LDA+SOC predicts that BaMnGe (P4/nmm) has a density of states N(E) averaged over approximately EF ± 0.2 eV of 0.909 states/eV per atom, a largest local spin magnetic moment μ_spin of 2.200 μB and a highest atom-resolved orbital moment mL in absolute value of 0.030 μB. In the lab, it shows an ordered moment of 3.7 μB (for Mn, by neutron diffraction).
GGA-PBEsol gives HfNb₃CN₃ (P3m1) (remark: without LO-TO splitting) a top zone-centre optical mode of 702 cm⁻¹.
rVV10 predicts that 3R-NbS2 (R3m) (+1.5% shear strain between [11-20] and [1-100]) has a density of states N(E) averaged over approximately EF ± 0.2 eV of 0.990 states/eV per atom, a mean Fermi speed of 2.074 10⁵ m/s, an elastic strain energy of 0.741 meV/atom and a shear stress of 0.790 GPa.
r2SCAN+D3(BJ)-ATM gives BaMgCu₂V₂O₈ (P3̄) (remark: without LO-TO splitting) a top zone-centre optical mode of 845 cm⁻¹.
r²SCAN predicts that B2 RhIn (ε_biax = -1.6% in the (110) plane) has a density of states N(E) averaged over approximately EF ± 0.2 eV of 0.531 states/eV per atom, a mean Fermi speed of 4.396 10⁵ m/s, an elastic strain energy of 7.336 meV/atom and an average in-plane stress (tensile positive) of -4.678 GPa.
HSEsol predicts that CrNi₃ (Pm3̄m) (in the unit cell of CrIr₃) has a theoretical VBM–CBM gap of 0.00 eV.
r²SCAN predicts that CdSb2 (I4122) (+1.5% biaxial strain in the (110) plane) (remark: doubtful: the gap is so narrow that the bands may be crossed or inverted) has a theoretical VBM–CBM gap of 0.06 eV.
LDA predicts that Al₆N₅P (P31m) (ε_biax = -1.2% in the (0001) plane) has a theoretical direct gap Eg,dir of 3.288 eV.
r2SCAN+D3(BJ) gives YZnNS (R3̄m) a lowest zone-center optical phonon frequency (negative if imaginary) of 55.38 cm⁻¹.
HSE predicts that Au₂Al₂SeS₃ (C2) has a formation energy from the elements of -0.69 eV per atom.
vdW-DF-C09 gives NiAu3 (P4/mmm) a density of states N(E) averaged over approximately EF ± 0.2 eV of 0.540 states/eV per atom.
GGA-PBEsol predicts that MgPtSn (F-43m) has an elastic tensor component C44 of 35.53 GPa, a direction-averaged Drude plasma frequency of 7.201 eV, an orientationally averaged ρλ figure of merit of 9.471 10⁻¹⁶ Ω m², a ν_VRH of 0.347, a polycrystalline longitudinal elastic wave velocity vl of 4.024 km/s and a polycrystalline shear wave velocity of 1.947 km/s.
GGA-PBEsol predicts that Mg2Co3As (R-3m) has an elastic tensor component C13 of 85.46 GPa, an elastic tensor component C33 of 283.1 GPa, an elastic tensor component C44 of 71.30 GPa, a largest local spin magnetic moment μ_spin of 0.717 μB, a ν_VRH of 0.278 and a polycrystalline longitudinal elastic wave velocity vl of 6.168 km/s.
GGA-PBEsol predicts that Al₄PBiSb₂ (P4̄m2) has a volume of 27.3 Å3/atom.
PET-OMAD-S (machine-learned potential) predicts that ScCuSnS₃ (P2₁/m) has a bulk modulus B of 49 GPa.
r²SCAN predicts that TiS₂ (titanium(IV) sulfide) (P4₂/mnm) (pressurized to 4 GPa) has an a of 5.783 angstrom, a c of 3.381 angstrom, a mass density of 3.289 g/cm³, a mean nearest-neighbor separation of 2.349 angstrom, a smallest first-neighbour distance of sulfur of 2.349 angstrom and a largest S–ligand distance in the first coordination shell of 2.458 angstrom. As measured, TiS2 (P-3m1) at ambient pressure has a density of 3.22 g/cm³ (approximate).